With DFT-HSE06, we obtain for Ag2Ga2SSe3 [C2] a calculated electronic band gap of 1.59 eV.
With RS-DDH+SOC, we obtain for LuAsO4 [I41/a] a calculated electronic band gap of 6.73 eV.
With DFT (LDA), we obtain for Sn3ZnO4 [Amm2] (-2% equibiaxial strain in (001)) a calculated electronic band gap of 0.53 eV.
With DFT-PBEsol, we obtain for Hf2AlSiGe [Cm] a calculated electronic band gap of 0.00 eV.
Calculations on BaIn4Ge2Si [P4/mmm] (in the BaMg4Ge2Si lattice) with HSE03 yield a calculated electronic band gap of 0.00 eV.
With optB88-vdW, we obtain for WMo3Se4Te4 [P3m1] (+1.12% shear, axes [1-100] and [11-20]) (remark: doubtful: the gap is so narrow that the bands may be crossed or inverted) a calculated electronic band gap of 0.14 eV.
Calculations on BaSrCu2Sb2 [Imm2] with DFT-PBEsol yield a calculated electronic band gap of 0.00 eV.
Measurements on unstrained CaSnO3 (R-3) find a band gap of 4.4 eV (powder, optical absorption). With DFT-HSE06, we obtain for CaSnO3 [R-3] ((0001) plane strained biaxially by +2%, remaining dimensions unchanged) a calculated electronic band gap of 4.43 eV.